Calculated properties

* hexagonal C<sub>2</sub>Nb<sub>4</sub>PS (#187), -2.4% biaxial strain in the (0001) plane: PBE mean atomic volume 13.4 A^3/atom
* tetragonal NbO<sub>4</sub>Zr (#115), +1.5% biaxial strain in the (100) plane: PBE mean atomic volume 11.4 A^3/atom
* α-alane (AlH<sub>3</sub>), -2.25% biaxial strain in the (10-10) plane: r2SCAN mean atomic volume 8.0 A^3/atom; vs expt.: unstrained AlH3 (Pnnm): volume 9.52 Å³/atom (293 K, diffraction)
* triclinic In<sub>2</sub>O<sub>5</sub>P (#2): PBEsol mean atomic volume 12.5 A^3/atom; vs expt.: volume 12.28 Å³/atom (diffraction)
* TaVSe5 (I4mm): PBE mean atomic volume 37.5 A^3/atom
* CaMg2Bi2 (P-3m1): PBEsol+D3 mean atomic volume 29.1 A^3/atom; vs expt.: volume 29.76 Å³/atom (diffraction)
* MgO<sub>3</sub>Si perovskite, +0.75% uniaxial strain along [100]: LDA mean atomic volume 8.1 A^3/atom; vs expt.: unstrained MgO3Si (Pnma): volume 8.12 Å³/atom (diffraction)
* orthorhombic CoMnNiPt (#74), -2% biaxial strain in the (001) plane: PBEsol mean atomic volume 11.8 A^3/atom